Computed values

SrNa4S2F2 (No. 123) was studied in PBE+D3(BJ) (remark: doubtful), where its c equals 12.77 Å. B2 NiMn (Pm-3m) was studied in WC, where its enthalpy of formation equals 0.02 eV per atom. Within PBE+D3, LaNaPI (No. 123) is found to have a mean atomic volume of 29.4 A^3/atom. Within HSE06@PBE, double perovskite TaLa2LiO6 is found to have a calculated energy gap of 6.04 eV. Within r²SCAN, VZrMg2S6 (No. 146) is found to have a D(E) averaged from about 0.2 eV below to about 0.2 eV above EF of 0.394 states/eV per atom, a spin polarisation in the vicinity of the Fermi level of 99.93 % and a max. atomic spin moment ms of 1.158 μ_B. Experiment gives SrTiO3 (Pm-3m) a volume of 11.85 Å³/atom (diffraction). Within LDA, cubic strontium titanium trioxide is found to have a mean atomic volume of 11.5 A^3/atom. ZnCdSSe (No. 25) (under biaxial strain of +1% in the (010) plane) was studied in Stillinger-Weber (force field), where its E(ε) − E(0) equals 1.990 meV atom⁻¹ and its avg. in-plane stress (+ = tension) equals 1.342 GPa. PbSi4C5 (I-4) was studied in LDA, where its conduction-band effective mass equals 0.31 m_e. ordered Hf0.25Zr0.75O2 (No. 115) (under biaxial strain of -2.4% in the (001) plane) was studied in HSE06, where its calculated energy gap equals 5.97 eV. Within PET-MAD-S 1.6 (machine-learned potential), PdTiSi2 (No. 26) is found to have a lowest zone-centre optic mode frequency (negative when imaginary) of 65.20 cm^-1. Within PBE+D3, CaIrO3-type Ga2O3 (Cmcm) (remark: doubtful: it includes the strain energy of another functional's geometry) is found to have a total energy with respect to the R-3c structure of 232.1 meV atom⁻¹. corundum-type dithallium trioxide was studied in GGA-PBE (remark: without LO-TO splitting), where its highest optical phonon frequency at Γ equals 481 cm^-1.